C14 SrMg2 (P63/mmc): calculated and measured properties

Lattice constant a
- calculated, PBEsol: 6.416 Å
- calculated, PBE: 6.484 Å
- lab: 6.426 Å (C14)
- lab: 6.439 Å (MgZn2 type (C14))
- lab: 6.475 Å

Formation energy
- calculated, r2SCAN: -0.111 eV/atom
- calculated, PET-MAD-S 1.6 (machine-learned potential): -0.126 eV/atom
- calculated, MACE-MPA-0 (machine-learned potential): -0.1 eV/atom
- calculated, PBE: -0.108 eV/atom
- calculated, PET-OMat-S (machine-learned potential): -0.099 eV/atom
- calculated, PET-OMAD-S (machine-learned potential): -0.108 eV/atom
- calculated, PBEsol: -0.109 eV/atom
- lab: -21.3 kJ/mol, or -0.0737 eV/atom (formation enthalpy, Laves phase)
- lab: -21.4 kJ/mol, or -0.0738 eV per atom (formation enthalpy)

Lattice constant c
- calculated, PBE: 10.25 Å
- calculated, PBEsol: 10.23 Å
- lab: 10.47 Å (C14 (MgZn2 type))
- lab: 10.494 Å (MgZn2 type (C14))

Volume
- calculated, LDA: 29.07 Å³/atom
- calculated, PBE: 31.34 Å³/atom
- calculated, PET-OMat-S (machine-learned potential): 31.06 Å³/atom
- calculated, MACE-MPA-0 (machine-learned potential): 31.49 Å³/atom
- calculated, PET-MAD-S 1.6 (machine-learned potential): 32.19 Å³/atom
- calculated, PET-OMAD-S (machine-learned potential): 30.42 Å³/atom
- calculated, r2SCAN: 31.41 Å³/atom
- calculated, PBEsol: 30.44 Å³/atom
- lab: 31.40 Å³/atom (diffraction)